When rhombohedral Cu2PtWO6 (space group R-3, no. 148) is calculated with PET-OMat-S (machine-learned potential), the bulk elastic modulus is 187 GPa.
We ran EAM (force field) on tetragonal FePt2Au (space group P4/mmm, no. 123) (remark: not the ground state) and found that its elastic constant C44 is 88.27 GPa, its Poisson's ratio (Voigt–Reuss–Hill average) is 0.378, its longitudinal sound speed in the polycrystalline material is 4.227 km/s, its shear sound speed (polycrystalline) is 1.873 km/s and its θ_D^el is 258.9 K.
We ran Stillinger-Weber (force field) on zinc-blende cadmium monosulfide and found that its shear modulus (VRH average) is 41.66 GPa, its Young's modulus E in the Hill approximation is 101.8 GPa, its elastic constant C11 is 108.0 GPa, its elastic constant C12 is 37.56 GPa and its elastic constant C44 is 46.58 GPa. When CdS (P63mc) is measured, the Young's modulus is 45 GPa. When CdS (hexagonal, P63mc) is measured, the shear modulus is 15 GPa (polycrystal, 293 K).
When a two-dimensional (2D) nanosheet of VSnS4 is calculated with PBEsol, the WF is 5.9 eV.
We ran PBEsol on trigonal Co3NiSiPb (space group P3m1, no. 156) and found that its DOS within ~0.2 eV of E_F is 1.213 states/eV per atom, its spin polarisation near the Fermi level is -43.48 % and its highest spin magnetic moment among all atomic sites is 0.854 μ_B.
We ran PBEsol on orthorhombic ordered In0.75Ga0.25Se (space group Cmmm, no. 65) (uniaxial strain ∥ [001]: +1.5%) and found that its V/N is 24 Å^3/atom.
When trigonal Fe2Ni (space group P-3m1, no. 164) (biaxially strained by +2% in the (0001) plane) is calculated with WC, the DOS within ~0.2 eV of E_F is 1.066 states/eV per atom, the average band velocity magnitude at E_F is 2.758 10⁵ m/s, the spin polarisation near the Fermi level is -67.67 % and the highest spin magnetic moment among all atomic sites is 2.622 μ_B.
We ran PBE on trigonal ordered Ge0.25Si0.75O2 (space group P3, no. 143) and found that its computed band gap is 4.9 eV.
When rhombohedral ordered Ga0.5Al0.5 (space group R-3m, no. 166) is calculated with LDA (remark: doubtful: it includes the strain energy of another functional's geometry), the E_f is 0.0 eV per atom.
When rutile TiO2 (space group P42/mnm) is calculated with TASK (remark: doubtful), the effective mass of electrons is 0.92 m₀. In experiments on TiO2 (anatase, I41/amd), the electron mass is 1 m_e (single crystal).
We ran r2SCAN on tetragonal NbZr3O8 (space group I4/mmm, no. 139) (at p = 6 GPa) and found that its relative change in volume ΔV/V_0 is -2.157 %.
When tetragonal In2Ga2AlN5 (space group I-4m2, no. 119) is calculated with PBE, the V/N is 13 Å^3/atom.
When tetragonal thorium oxide sulfide (space group P4/nmm, no. 129) is calculated with PBEsol (remark: without LO-TO splitting), the top zone-centre optical mode is 479 1/cm.
When tetragonal Sr2ZrHfO6 (space group P4mm, no. 99) is calculated with PW91, the effective mass of electrons is 0.57 m₀.
When cubic nickel (space group Fm-3m, no. 225) is calculated with PBEsol, the elastic constant C44 is 152.0 GPa, the highest spin magnetic moment among all atomic sites is 0.709 μ_B, the shear sound speed (polycrystalline) is 3.441 km/s and the θ_D^el is 523.5 K. Measurements on Ni (Fm-3m) find a C44 of 124.2 GPa (single crystal, 300 K), an ordered moment of 0.6 μB (for Ni, reduced to saturation at 0 K), a transverse speed of sound of 2.96 km/s (293 K, isotropic solid) and a Debye temperature of 450 K (calorimetric, low-temperature limit).
We ran LDA on a two-dimensional (2D) nanosheet of diantimony tritelluride and found that its computed band gap is 0.7 eV.
We ran PBEsol on tetragonal CaTiB4C4 (space group P4/m, no. 83) and found that its a-axis lattice constant is 5.283 angstrom, its lattice constant c is 3.249 angstrom, its mass density is 3.282 g cm⁻³ and its average nearest-neighbor distance is 1.714 angstrom.
We ran PBEsol on orthorhombic SiCO4 (space group C2221, no. 20) and found that its computed direct band gap is 6.438 eV.
We ran HSEsol on GeTiO3 (space group R-3) (-2% biaxial strain in the (0001) plane) and found that its computed band gap is 1.9 eV.
When tetragonal Hf2AgCd (space group P4mm, no. 99) (+3% equibiaxial strain in (001), other strain components zero) is calculated with PBE, the DOS within ~0.2 eV of E_F is 0.339 states/eV per atom, the average band velocity magnitude at E_F is 5.184 10⁵ m/s, the strain energy is 22.24 meV atom⁻¹ and the mean biaxial stress (tension positive) is 5.386 GPa.
When hexagonal TiSiC2 (space group P63mc, no. 186) is calculated with PBE, the effective mass of electrons is 0.72 m₀.
When CuBiO2 (space group Immm) is calculated with PBEsol, the directional harmonic mean hole mass ⟨1/m_h*⟩⁻¹ is 1.298 m₀.
We ran LDA on monoclinic Ge2SiN4 (space group Pm, no. 6) and found that its computed direct band gap is 3.140 eV.
When tetragonal Cu2CdSiSe4 (space group I-4, no. 82) (+2.4% equibiaxial strain in (001), other strain components zero) is calculated with PBEsol (remark: doubtful: the gap is so narrow that the bands may be inverted), the directional harmonic mean hole mass ⟨1/m_h*⟩⁻¹ is 0.127 m₀.